Hf3Rh3Ni2B in P-62m
functional: HSE06
calculated band gap: 0.00 eV

Ba2CaSb2 in P-3m1
functional: PBEsol
D_calc: 4.694 g cm⁻³
mean NN distance: 3.378 Å
unit-cell parameter a: 5.618 Å
cell length c: 7.224 Å
average of the 12 shortest interatomic distances from the Ca site: 3.723 Å

In1 K1 Te2 in I-4m2, #119
functional: r²SCANh
calculated band gap: 1.44 eV

Ag1 Sc1 Se1 Te1 in R-3m, #166
functional: r²SCAN
hole eff. mass (directional harmonic avg.): 0.719 m0

2H-YCuO2 in P63/mmc
functional: PBEsol
remark: doubtful
κph ∥ c at 300 K: 19.57 W/m·K

As3 F4 O4 Sb1 in P1, #1
functional: rVV10
lowest zone-center optical phonon frequency (negative if imaginary): 47.17 cm^-1

Zr5SiN8 in R-3m
functional: PET-OMat-S (machine-learned potential)
formation energy per atom: -1.33 eV/atom

Ge2 S1 Te3 in Cm, #8
functional: rev-vdW-DF2
formation energy per atom: -0.06 eV/atom

Ca1 K2 Rb2 Sb4 Sr3 in Fmm2, #42
functional: DD-r²SCANH
calculated min. direct gap: 2.542 eV

HfPtSSe3 in Pm
functional: rVV10
remark: without LO-TO splitting
ω_max(Γ): 353 cm^-1

Ag1 Au4 In1 in C2/m, #12
functional: r²SCAN
density of states within about 0.2 eV of the Fermi energy: 0.291 states/eV per atom
G_VRH: 19.56 GPa
Young's modulus (Voigt–Reuss–Hill average): 55.80 GPa
ν_VRH: 0.427
polycrystalline P-wave velocity: 3.146 km s⁻¹
speed of sound (shear waves, polycrystal): 1.124 km s⁻¹

Sc2TiAlC in P4/mmm
functional: r²SCAN+SOC
formation energy per atom: -0.69 eV/atom

Au1 Ca2 Pd1 in P4/mmm, #123
functional: rev-vdW-DF2
average volume per atom: 22.5 Å³ per atom

LaAuZnSb2 in P3m1
functional: AM05
formation energy per atom: -0.47 eV/atom

O4 Si1 Sn1 in C2221, #20
functional: LAK
formation energy per atom: -2.29 eV/atom

YCo2P2 in I4/mmm
functional: PET-OMat-S (machine-learned potential)
lowest zone-center optical phonon frequency (negative if imaginary): 167.8 cm^-1

Ca1 Mg2 N2 in P-3m1, #164
functional: r²SCAN
calculated min. direct gap: 2.777 eV
measured: band gap 3.25 eV (powder, optical reflectance)

half-Heusler TiPtGe in F-43m, #216
functional: TPSS
average volume per atom: 17.7 Å³ per atom

Ag1 Al2 La1 Zn1 in I-4m2, #119
functional: BLYP
formation energy per atom: -0.46 eV/atom

Mg1 O8 Y4 Zn1 in F-43m, #216
functional: LDA
mean high-frequency relative permittivity: 3.991
directionally averaged long-wavelength refractive index: 1.998
extraordinary minus ordinary refractive index: 0.000

As1 Au1 Te1 in Cm, #8
functional: TM
density of states within about 0.2 eV of the Fermi energy: 0.334 states/eV per atom

Cr4 Hf1 Nb1 in F-43m, #216, +3% biaxial strain in the (110) plane
functional: HSE06
average volume per atom: 14.3 Å³ per atom

Hf1 Pd1 Zn2 in F-43m, #216
functional: MACE-MPA-0 (machine-learned potential)
formation energy per atom: -0.42 eV/atom

S1 Se2 Sn4 Te1 in Cmmm, #65
functional: LDA
lowest zone-center optical phonon frequency (negative if imaginary): -25.90 cm^-1

Ca1 Mg1 N2 Rh2 in P4/mmm, #123
functional: optB86b-vdW
remark: doubtful: the cell and its end members may not have kept one structure
energy of mixing ΔE_mix (reference states: CaRhN and MgRhN, both in space group P4/mmm): 85.89 meV/atom

Cd1 Cl1 I1 O2 Pb1 Sr1 in Cm, #8
functional: r²SCAN+rVV10
calculated min. direct gap: 3.406 eV

Ba2ZrGeO6 in P4/mmm, on the lattice of Ba2ZrSnO6
functional: HSE06
calculated band gap: 2.75 eV

Nb1 Ta1 in Fd-3m, #227
functional: HSE12s
bulk modulus: 190 GPa

Bi1 Sb1 Sc2 in P63/mmc, #194, +0.5% biaxial strain in the (0001) plane
functional: LDA
density of states within about 0.2 eV of the Fermi energy: 0.240 states/eV per atom
strain energy: 0.422 meV/atom
mean biaxial stress (tension positive): 0.519 GPa

In2 N2 P3 Sc3 in C2/m, #12
functional: HSE12s
density of states within about 0.4 eV of the Fermi energy: 0.115 states/eV per atom

Ga3 N4 Y1 in R3m, #160
functional: revPBE0
calculated band gap: 3.21 eV

Mg2 P2 Sr1 in P-3m1, #164, +1.6% uniaxial strain along [0001]
functional: r²SCAN
average volume per atom: 23.4 Å³ per atom